| Compound | Space group | System | Functional | Remark | Result | experimental value |
|---|---|---|---|---|---|---|
| GeNi4Si3 | Amm2 | - | DFT-r2SCAN | - | lattice constant a 3.207 Å; lattice constant b 6.266 Å; lattice constant c 9.374 Å | - |
| K4Ag2AsP | Amm2 | - | PW91 | doubtful: it includes the strain energy of another functional's geometry | energy of mixing from K2AgAs and K2AgP in the Cmcm structure 2.028 meV/atom | - |
| MnP-type WP | Pnma | (100) surface, 8.6 Å film | DFT-PBE | - | surface energy 2.21 J/m2 | - |
| BiSSbTe2 | R3m | freestanding sheet, 2 layers | PBEsol+D3 | doubtful | ionization energy 4.91 eV | - |
| In4GaAlAs6 (indium gallium aluminum arsenide) | P1 | neutral In monovacancy (V(In)) (site 3 of 4), 24-atom cell, from the pure elements | PET-OMAD-S (machine-learned potential) | - | formation energy 3.12 eV | - |
| TiNbSi4 (titanium niobium silicide) | Amm2 | (010)-oriented surface, 5.3 Å film | DFT-PBEsol | - | work function 4.61 eV | - |
| ZrTiSi2 | Pmn21 | (100) surface, 9.2 Å film | DFT-PBEsol | - | surface energy 2.08 J/m2 | - |
| YScN2 (yttrium scandium nitride) | P4/mmm | (110)-oriented surface, 11.8 Å film | MACE-MPA-0 (machine-learned potential) | - | surface energy 1.04 J/m2 | - |
| bcc Fe | - | - | DFT-r2SCAN | - | net magnetic moment 2.63 μB/atom | saturation moment per atom = 2.2 μB (bcc) |
| chalcopyrite CuAlSe2 | I-42d | neutral Cu interstitial, 32-atom cell, from the pure elements | DFT-PBEsol | - | formation energy 2.25 eV | - |
| rock salt CTa | Fm-3m | - | r2SCAN+SOC | - | volume 11.1 Å³/atom | volume = 11.04 Å³/atom (diffraction) |
| CoFe2O4 (cobalt iron oxide) | Fd-3m | - | DFT-PBEsol | - | volume 9.2 Å³/atom | - |
| Cs3K9In2As6 (cesium potassium indium arsenide) | Pm | - | PET-OMat-S (machine-learned potential) | - | shear modulus (Hill average) 5.30 GPa; Young's modulus (Hill average) 13.91 GPa; highest zone-centre vibration of the computed cell 201.2 cm⁻¹; energy of mixing from Cs6InAs3 and K6InAs3 in the P21/m structure 11.26 meV/atom; Poisson's ratio (Hill average) 0.312; longitudinal speed of sound in a polycrystal 2.446 km/s | - |
| F2LaN2V | Imma | - | DFT-PBE | - | mean electron effective mass 1.80 m_e | - |
| Cs2PbSnCl6 (cesium lead tin chloride) | P4/mmm | - | DFT (LDA) | - | hole mass (harmonic mean over directions) 0.115 m_e | - |
| Cu2InGaS4 | I-4 | neutral Cu vacancy (site 1 of 2), 32-atom cell | DFT-PBE | - | mean outward shift of the defect site's first shell of neighbours -0.042 Å; largest shift of a host atom 0.076 Å | - |
| RuCoNiAl3 intermetallic | P3m1 | - | TPSS | - | density of states within about 0.4 eV of the Fermi level 0.394 states/eV per atom | - |
| Ta5Nb intermetallic | P2/m | (100)-oriented surface, 8.5 Å film | PET-OMat-S (machine-learned potential) | - | surface energy 2.50 J/m2 | - |
| pyrite-type SnO2 | Pa-3 | (001) surface, 7.7 Å film | rigid-ion Morse (force field) | - | surface energy 2.28 J/m2 | - |
| LuScTa2O8 (lutetium scandium tantalum oxide) | P2 | neutral Ta self-interstitial (Ta(i)), 24-atom cell | DFT-PBEsol | - | largest shift of a host atom 0.336 Å | - |
| RuPdSi4 (ruthenium palladium silicide) | R-3m | Ga-on-Si substitution (Ga(Si)) (10-fold site), 1 in 16 | DFT-PBE | - | substitution energy 0.16 eV | - |
| brookite O2Ti | - | (010)-oriented surface, 4.6 Å film | optB88-vdW | doubtful: it includes the strain energy of another functional's geometry | surface energy 1.04 J/m2 | O2Ti (brookite, Pbca): mean surface energy = 1 J/m² (calorimetry) |
| Sr2HfSnO6 (strontium hafnium tin oxide) | I4/m | - | DFT (LDA) | - | calculated band gap 4.43 eV | - |
| Pt6AgAu5 intermetallic | I4mm | - | PET-OMat-S (machine-learned potential) | - | formation energy -0.01 eV/atom | - |